{"compound": "HgGaBr4", "space_group": "P-1", "system": "pressure: 1.5 GPa", "method": "rVV10", "remark": "without LO-TO splitting", "highest phonon wavenumber at q = 0 (without LO–TO splitting) [cm⁻¹]": 276}
{"compound": "C2HgN2", "space_group": "I-42d", "system": "pressure: 2 GPa", "method": "HSE06+D3(BJ)", "remark": "without LO-TO splitting", "highest phonon wavenumber at q = 0 (without LO–TO splitting) [cm⁻¹]": 2329, "measured": "C2HgN2 (I-42d) at ambient pressure: highest zone-centre phonon = 2194 cm⁻¹ (infrared spectroscopy)"}
{"compound": "Ga5P4Sb", "space_group": "Imm2", "system": "+0.5% biaxial strain in the (100) plane", "method": "PET-MAD-S 1.6 (machine-learned potential)", "remark": "without LO-TO splitting", "highest phonon wavenumber at q = 0 (without LO–TO splitting) [cm⁻¹]": 370}
{"compound": "WTlOBr4", "space_group": "C2/m", "method": "r²SCAN+rVV10", "remark": "without LO-TO splitting", "highest phonon wavenumber at q = 0 (without LO–TO splitting) [cm⁻¹]": 458}
{"compound": "VIrCo", "space_group": "P63/mmc", "system": "+1.5% biaxial strain in the (0001) plane, other dimensions held", "method": "hybrid DFT (HSE06)", "remark": "without LO-TO splitting", "highest phonon wavenumber at q = 0 (without LO–TO splitting) [cm⁻¹]": 265}
{"compound": "Sr3InO", "space_group": "Pm-3m", "method": "DFT (r2SCAN)", "remark": "without LO-TO splitting", "highest phonon wavenumber at q = 0 (without LO–TO splitting) [cm⁻¹]": 228}
{"compound": "CdZnSc4O8", "space_group": "F-43m", "method": "DFT (r2SCAN)", "remark": "without LO-TO splitting", "highest phonon wavenumber at q = 0 (without LO–TO splitting) [cm⁻¹]": 660}
{"compound": "FeAsTe", "space_group": "P21/c", "method": "PET-OMat-S (machine-learned potential)", "remark": "without LO-TO splitting", "highest phonon wavenumber at q = 0 (without LO–TO splitting) [cm⁻¹]": 319}
{"compound": "InAl3Sb2As2", "space_group": "R3m", "system": "fixed InGa3Sb2As2 cell", "method": "DFT (r2SCAN)", "remark": "without LO-TO splitting", "highest phonon wavenumber at q = 0 (without LO–TO splitting) [cm⁻¹]": 372}
{"compound": "GaAl2BAs4", "space_group": "Amm2", "method": "GFN1-xTB (tight binding)", "remark": "without LO-TO splitting", "highest phonon wavenumber at q = 0 (without LO–TO splitting) [cm⁻¹]": 479}
{"compound": "In5Sb3Se3", "space_group": "Pmm2", "method": "GAM", "remark": "without LO-TO splitting", "highest phonon wavenumber at q = 0 (without LO–TO splitting) [cm⁻¹]": 209}
{"compound": "PdCo8", "space_group": "I4/mmm", "method": "SevenNet-0 (machine-learned potential)", "remark": "without LO-TO splitting", "highest phonon wavenumber at q = 0 (without LO–TO splitting) [cm⁻¹]": 264}
{"compound": "Sc3VO4Br4", "space_group": "Fmm2", "method": "rVV10", "remark": "without LO-TO splitting", "highest phonon wavenumber at q = 0 (without LO–TO splitting) [cm⁻¹]": 631}
{"compound": "NaCl-type SrO", "system": "+1% [110] uniaxial strain", "method": "DFT (PBEsol)", "remark": "without LO-TO splitting", "highest phonon wavenumber at q = 0 (without LO–TO splitting) [cm⁻¹]": 210, "measured": "unstrained SrO (Fm-3m): highest zone-centre phonon = 224 cm⁻¹"}
{"compound": "NiCoO2", "space_group": "R-3m", "method": "hybrid DFT (HSE06)", "remark": "without LO-TO splitting", "highest phonon wavenumber at q = 0 (without LO–TO splitting) [cm⁻¹]": 787}
{"compound": "Pt3CuAl2", "space_group": "P3m1", "system": "fixed Ag3CuAl2 cell", "method": "DFT (PBEsol)", "remark": "without LO-TO splitting", "highest phonon wavenumber at q = 0 (without LO–TO splitting) [cm⁻¹]": 304}
{"compound": "Mg4BiSbN6", "space_group": "Cm", "method": "DFT (r2SCAN)", "remark": "without LO-TO splitting", "highest phonon wavenumber at q = 0 (without LO–TO splitting) [cm⁻¹]": 717}
{"compound": "KLaSn2O6", "space_group": "C2/m", "method": "MACE-MPA-0 (machine-learned potential)", "remark": "without LO-TO splitting", "highest phonon wavenumber at q = 0 (without LO–TO splitting) [cm⁻¹]": 685}
{"compound": "Sr2SnPbSi", "space_group": "Pm", "system": "+2.4% (010) biaxial strain, out-of-plane dimension fixed", "method": "hybrid DFT (HSE06)", "remark": "without LO-TO splitting", "highest phonon wavenumber at q = 0 (without LO–TO splitting) [cm⁻¹]": 272}
{"compound": "CaMnF6", "space_group": "R-3", "system": "-1.5% uniaxial strain along [0001]", "method": "DFT (r2SCAN)", "remark": "without LO-TO splitting", "highest phonon wavenumber at q = 0 (without LO–TO splitting) [cm⁻¹]": 632}
{"compound": "Mg2CdZnSe4", "space_group": "P-4m2", "system": "under biaxial strain of -1% in the (110) plane", "method": "DFT (r2SCAN)", "remark": "without LO-TO splitting", "highest phonon wavenumber at q = 0 (without LO–TO splitting) [cm⁻¹]": 333}
{"compound": "CoNi3", "space_group": "R-3m", "system": "under biaxial strain of +1.6% in the (0001) plane", "method": "MACE-MPA-0 (machine-learned potential)", "remark": "without LO-TO splitting", "highest phonon wavenumber at q = 0 (without LO–TO splitting) [cm⁻¹]": 268}
{"compound": "Zn5SSe4", "space_group": "I-4m2", "method": "Stillinger-Weber (force field)", "remark": "without LO-TO splitting", "highest phonon wavenumber at q = 0 (without LO–TO splitting) [cm⁻¹]": 434}
{"compound": "NaLi2AcP2", "space_group": "P-3m1", "method": "DFT (LDA)", "remark": "without LO-TO splitting", "highest phonon wavenumber at q = 0 (without LO–TO splitting) [cm⁻¹]": 385}
{"compound": "Sc2InS", "space_group": "R3m", "method": "DFT (PBEsol)", "remark": "without LO-TO splitting", "highest phonon wavenumber at q = 0 (without LO–TO splitting) [cm⁻¹]": 368}
{"compound": "MgTiPd2", "space_group": "Fm-3m", "method": "BEEF-vdW", "remark": "without LO-TO splitting", "highest phonon wavenumber at q = 0 (without LO–TO splitting) [cm⁻¹]": 271}
{"compound": "MoZn2", "space_group": "R-3m", "method": "hybrid DFT (HSE06)", "remark": "without LO-TO splitting", "highest phonon wavenumber at q = 0 (without LO–TO splitting) [cm⁻¹]": 233}
{"compound": "W3SnSe4Te4", "space_group": "Pmm2", "system": "on the lattice of W3VSe4Te4", "method": "r²SCAN+rVV10", "remark": "without LO-TO splitting", "highest phonon wavenumber at q = 0 (without LO–TO splitting) [cm⁻¹]": 274}
{"compound": "Co2C", "space_group": "Pnnm", "system": "-2.4% [100] uniaxial strain", "method": "DFT (r2SCAN)", "remark": "without LO-TO splitting", "highest phonon wavenumber at q = 0 (without LO–TO splitting) [cm⁻¹]": 703}
{"compound": "Cd4SnTe5", "space_group": "R-3m", "system": "fixed Pb4SnTe5 cell", "method": "DFT (r2SCAN)", "remark": "without LO-TO splitting", "highest phonon wavenumber at q = 0 (without LO–TO splitting) [cm⁻¹]": 110}
{"compound": "Pt2Si", "space_group": "I4/mmm", "system": "-2% uniaxial strain along [001]", "method": "DFT (r2SCAN)", "remark": "without LO-TO splitting", "highest phonon wavenumber at q = 0 (without LO–TO splitting) [cm⁻¹]": 337}
{"compound": "Ti2GaGe3", "space_group": "Amm2", "system": "+0.8% biaxial strain in the (001) plane", "method": "DFT (r2SCAN)", "remark": "without LO-TO splitting", "highest phonon wavenumber at q = 0 (without LO–TO splitting) [cm⁻¹]": 288}